Simulation summary

According to PBE, rhombohedral Au2I3 [R-3c] (at 8 GPa) has a calculated E_g of 0.0 eV. According to TPSS, hexagonal CuO [P6_3mc] has a calculated E_g of 0.0 eV. In the lab, YN (Fm-3m) shows a volume of 14.50 Å³/atom (diffraction). According to SCAN, B1 YN has an atomic volume of 15 Å3/atom. According to PBE, cubic CoNiSi [F-43m] (remark: doubtful) has a density of electronic states g(E) within roughly 0.2 eV on either side of the Fermi level of 0.976 states/eV per atom. According to PET-MAD-S 1.6 (machine-learned potential), Zn4SeTe3 [I-42m] has a modulus of rigidity (Hill average) of 25.00 GPa, an E_Hill of 64.22 GPa, an elastic constant C11 of 71.14 GPa, an elastic constant C12 of 38.78 GPa, an elastic constant C13 of 38.93 GPa and an elastic constant C33 of 71.53 GPa. According to PBE, monoclinic SiGe5N8 [Pm] has a d_min(Si–first shell) of 1.752 Å and a first-shell Si bond distance (max.) of 1.800 Å. According to PBEsol, monoclinic GeBiSbSe4 [Cm] has a calculated E_g of 0.3 eV. At the r²SCAN level, Rb2PtI6 [Fm-3m] (+3% biaxial strain in the (001) plane) shows a density of 4.981 g/cm^3, a mean nearest-neighbor separation of 2.990 Å, a d_min(Rb–first shell) of 4.016 Å, a first-shell Rb bond distance (max.) of 4.143 Å and an out-of-plane strain ε_⊥ for the (001) orientation of -3.736 %.